Calculated properties

HISS run on MoTaW₂ [Immm] finished: volume = 16.1 Å³ per atom
MS0 run on AgCa₂Cd [P4/mmm] finished: volume = 26.8 Å³ per atom
PBEsol run on Be₂Cd₃Te₅ [I4̄m2] finished: volume = 28.9 Å³ per atom
r2SCAN run on Ag2GeSeTe [P21/m] finished: volume = 24.2 Å³ per atom
PBEsol run on C₂Hf₃ [P3̄m1] finished: volume = 14.6 Å³ per atom
LDA run on rock-salt rubidium iodide [Fm3̄m] finished: volume = 44.9 Å³ per atom [measured: volume = 49.47 Å³/atom (diffraction)]
PBEsol run on gahnite (zinc aluminate), uniaxially strained by -0.75% along [110] finished: volume = 9.4 Å³ per atom [measured: unstrained ZnAl2O4 (Fd-3m): volume = 9.44 Å³/atom (diffraction)]
HSE06 run on LiSn₂Y [I4/mmm] finished: volume = 23.9 Å³ per atom
r2SCAN run on Ca₂CdO₆W [I4/m], external pressure of 6 GPa finished: volume = 12.4 Å³ per atom
BEEF-vdW run on BrFNi [P2₁/m] finished: volume = 19.8 Å³ per atom
HSE06 run on ZrCu5 [P6/mmm] finished: volume = 14.1 Å³ per atom
HSE06 run on Hf₂O₈SiZr [I4̄2m] finished: volume = 10.6 Å³ per atom